Crystal  Space group  System  expt.  Theory  Remark  Result
Nb2RuAl3  P63/mmc  -  -  r2SCAN meta-GGA  -  bulk modulus 179 GPa
SbRhF6  R-3  -  -  DFT (PBEsol)  -  energy of formation -1.90 eV per atom
ZrAuF6  Fm-3m  -  -  r2SCAN meta-GGA  -  density of states within about 0.2 eV of the Fermi level 0.761 states/eV per atom
chalcopyrite ZnGeP2  I-42d  -1% equibiaxial strain in (110)  unstrained ZnGeP2 (I-42d): volume 20.05 Å³/atom (diffraction)  r2SCAN meta-GGA  -  volume 19.6 Å³ per atom
C2H6Zn  P21/c  -  -  r²SCAN+D3(BJ)  -  mean electron mass 0.63 electron masses
ScFeGe  I4/mmm  spins alternating (001) planes  ScFeGe (hexagonal Fe2P-type, P-62m): ordered moment 0.53 μB (single crystal, for Fe, 4 K, single-crystal neutron diffraction)  SOGGA11  doubtful: the cell isn't fully relaxed  density of states within about 0.4 eV of the Fermi level 0.727 states/eV per atom; largest spin moment on one atom 0.428 μB; energy relative to the ferromagnetic start 4.71 meV per Fe atom
RbYbO2  R-3m  -  -  DD-RSH-CAM  4f levels left out  theoretical smallest direct gap 6.837 eV
Sc2TiO  P63/mmc  -  -  DFT-LDA  -  volume 15.0 Å³ per atom
PdSnBiSb  Pm  on the lattice of NiSnBiSb  -  HSE06 hybrid DFT  -  density of states within about 0.2 eV of the Fermi level 0.380 states/eV per atom
Na2Mn3Cl8  R-3m  uud state  -  optB86b-vdW+U  -  net moment 0.38 μB per atom
Ca2AlGaN2  I-4m2  -  -  PET-MAD-S 1.6 (machine-learned potential)  -  energy of formation -0.92 eV per atom
CO2  Pa-3  pressure: 4 GPa  -  DD-RSH-CAM  -  theoretical smallest direct gap 12.42 eV
Co4Al3Ga  P4/mmm  at 10 GPa  -  DFT (PBEsol)  -  theoretical band gap 0.00 eV
Au4CuSn4  I-42m  -  -  DFT (PBEsol)  -  density 11.41 g/cm³; mean distance to the nearest neighbour 2.592 Å; lattice constant a 5.796 Å; lattice constant c 11.49 Å; mean distance from the Sn site to its 7 nearest neighbours 2.856 Å
Co2Pt4AuCu  P4mm  -  -  r2SCAN meta-GGA  -  density of states within about 0.2 eV of the Fermi level 0.728 states/eV per atom; spin polarisation near the Fermi level -50.86 %; largest spin moment on one atom 2.232 μB
La6Co2Pt  P-31m  fixed La6Co2Ni cell  -  SOGGA  -  density of states within about 0.2 eV of the Fermi level 1.070 states/eV per atom